According to r2SCAN, Gd12Co4Cu3 (Immm) has a V/N of 24.7 Å^3/atom.

At the r2SCAN level, MnCo2H3 (Pnma) shows a V/N of 6.7 Å^3/atom.

At the r2SCAN+rVV10 level, MnFeO3(OH) (Pc) shows a V/N of 8.5 Å^3/atom.

At the r2SCAN level, Ce3Co7P5 (I-4m2) shows a V/N of 14.3 Å^3/atom.

At the r2SCAN+rVV10 level, ordered Cs0.25Rb0.5K0.25S (Pmm2) shows a V/N of 36.7 Å^3/atom.

According to r2SCAN, Mg2ZnNi3O6 (P2/m) has a V/N of 9.2 Å^3/atom.

According to r2SCAN, RbOCN (R3m) has a V/N of 23.0 Å^3/atom.

At the r2SCAN level, CoNi3As4 (P63/mmc) shows a V/N of 13.9 Å^3/atom.

At the r2SCAN level, NaFe2O3 (P-1) shows a V/N of 10.3 Å^3/atom. Experimentally, NaFe2O3 (P-3m1) has a volume of 10.42 Å³/atom (diffraction).

According to PBE, BaU2S4 (I-42d) has a V/N of 23.0 Å^3/atom.

According to r2SCAN+U, CuFe(BO3)2 (R-3) has a V/N of 8.8 Å^3/atom.

According to r2SCAN, Ba2CdB6O12 (R-3) has a V/N of 12.2 Å^3/atom.

At the r2SCAN level, CaNi4Si2 (P42/mnm) shows a V/N of 13.2 Å^3/atom.

According to PBE, Mg2In2Te5 (P1) has a V/N of 36.4 Å^3/atom.

According to r2SCAN+U, CdV2O4 (I41/a) has a V/N of 11.8 Å^3/atom. When CdV2O4 (Fd-3m) is measured, the volume is 11.74 Å³/atom (diffraction).

According to r2SCAN+rVV10, MnOF2·2H2O (C2/m) has a V/N of 8.1 Å^3/atom.

According to optB86b-vdW, ordered Ta0.5Nb0.5SBr (Cm) has a V/N of 22.1 Å^3/atom.

At the r2SCAN level, RbBS3 (P21/c) shows a V/N of 23.9 Å^3/atom. In the lab, RbBS3 (P21/c) shows a volume of 23.33 Å³/atom (diffraction).

According to r2SCAN+rVV10, Mn2TlAsTe (P4/nmm) has a V/N of 25.5 Å^3/atom.

According to r2SCAN, NaNi2O4 (P21/m) has a V/N of 10.9 Å^3/atom.

At the HSE06 level, TlCuAu2S2 (C2/m) shows a V/N of 26.9 Å^3/atom.

According to r2SCAN+U, Cu2Mn3F10 (P-1) has a V/N of 11.8 Å^3/atom.

At the r2SCAN level, LiAsSe2 (Cc) shows a V/N of 22.8 Å^3/atom. In the lab, LiAsSe2 (Cc) shows a volume of 21.74 Å³/atom (100 K, diffraction).

According to HSE06, Ca2CdSb2 (Cmc21) has a V/N of 30.1 Å^3/atom. In the lab, Ca2CdSb2 (Pnma) shows a volume of 29.25 Å³/atom (120 K, diffraction).

At the PBE level, Ta3Co5B2 (P4/mbm) shows a V/N of 11.5 Å^3/atom.

At the vdW-DF-cx level, Ag2CuNbSe4 (I222) shows a V/N of 22.6 Å^3/atom.

At the r2SCAN level, Co2CrO6 (P-31m) shows a V/N of 10.3 Å^3/atom.

At the r2SCAN+D4 level, GeNCl (Pca21) shows a V/N of 19.7 Å^3/atom.

According to HSE06, Li4IrO4 (Pmmm) has a V/N of 10.6 Å^3/atom.

At the r2SCAN level, Li2CaMgN2 (P21/m) shows a V/N of 12.2 Å^3/atom.

According to r2SCAN, CoTeSe (P21/c) has a V/N of 19.9 Å^3/atom.

According to vdW-DF3-opt2, Hg2TiI6 (R-3) has a V/N of 35.4 Å^3/atom.